Calculated properties

We ran HSE06 (with r2SCAN's spin-orbit coupling added) on Mg2HgCdSe4 (space group I-42m) (gap: HSE06, wavelength: 589, thickness: 500) and found that its calculated E_gap with SO coupling is 1.88 eV and its calculated lowest direct gap minus fundamental gap (SOC included) is 0.00 eV.

When chalcopyrite silver gallium telluride (gap: HSE06, wavelength: 589, thickness: 500) is calculated with HSE06 (with r2SCAN's spin-orbit coupling added), the calculated E_gap with SO coupling is 1.07 eV and the calculated lowest direct gap minus fundamental gap (SOC included) is 0.00 eV. When AgGaTe2 (I-42d) is measured, the band gap is 1.32 eV.

We ran r2SCAN meta-GGA on Ag2HgSiSe3S (space group Cm) (temperature: 300, carriers: electrons, doping: 19) and found that its calculated E_gap with SO coupling is 0.41 eV.

We ran r2SCAN's bands with HSE06's correction to the gap (with spin-orbit coupling) on K2ZnTe2 (space group Ibam) (temperature: 600, carriers: electrons, doping: 19) and found that its calculated E_gap with SO coupling is 2.70 eV. Experimentally, K2ZnTe2 (Ibam) has a band gap of 3.0 eV (powder, optical).

When Bi24V2O41 (space group P222) is calculated with HSE06 hybrid DFT, the calculated E_gap with SO coupling is 2.48 eV.

When Sr4BiNTe (space group I4mm) (temperature: 600, carriers: holes, doping: 19) is calculated with r2SCAN's bands with HSE06's correction to the gap (with spin-orbit coupling), the calculated E_gap with SO coupling is 1.13 eV.

We ran r2SCAN's bands with HSE06+D3's correction to the gap (with spin-orbit coupling) on ilmenite-type lithium metaarsenate (temperature: 300, carriers: electrons, doping: 19) and found that its calculated E_gap with SO coupling is 6.26 eV.

When Hf7TiO16 (space group P1) is calculated with r2SCANh, the calculated E_gap with SO coupling is 4.42 eV, the theoretical density is 9.83 g/cm³ and the ΔE vs. competing phases is 39 meV atom⁻¹.

We ran HSE06 hybrid DFT on Ba8HfTi7O24 (space group I4mm) and found that its calculated E_gap with SO coupling is 3.39 eV, its theoretical density is 6.34 g/cm³ and its ΔE vs. competing phases is 6 meV atom⁻¹.

When ZnBeSe2 (space group I-42d) (temperature: 300, carriers: holes, doping: 19) is calculated with r2SCAN meta-GGA, the calculated E_gap with SO coupling is 3.03 eV.

We ran HSE06 hybrid DFT on Cs4FeGa3S8 (space group P1) and found that its calculated E_gap with SO coupling is 3.00 eV.

We ran r2SCAN's bands with HSE06's correction to the gap (with spin-orbit coupling) on zinc antimonite (space group P4_2/mbc) (temperature: 900, carriers: holes, doping: 19) and found that its calculated E_gap with SO coupling is 3.68 eV.